Computed values

Compound	Space group	Theory	Average volume per atom [A^3/atom]	measured
BiSnGeO$_{5}$	#1	r²SCAN+rVV10	12.4	-
skutterudite IrAs$_{3}$	-	r²SCAN+rVV10	19.1	volume 18.97 Å³/atom (diffraction)
Y$_{3}$AlSb$_{4}$	#65	r²SCAN+rVV10	28.3	-
Te$_{15}$O$_{32}$F$_{24}$	#1	HSE06 hybrid DFT	14.9	-
ZrTaMn3Ni	R3m	r2SCAN meta-GGA	15.1	-
YScF$_{6}$	#31	r2SCAN meta-GGA	11.4	-
Na$_{4}$MgIn$_{2}$TiS$_{8}$	#12	HSE06 hybrid DFT	20.0	-
Sc$_{2}$NbO$_{5}$	#60	r2SCAN meta-GGA	13.0	-
AuCAs	#6	r²SCAN+rVV10	16.4	-
B4CN4	R-3c	r²SCAN+rVV10	8.9	-
Ca$_{11}$La$_{3}$Sm$_{2}$O$_{14}$	#99	r²SCAN0	15.7	-
AlWN$_{3}$	#148	r2SCAN meta-GGA	10.2	-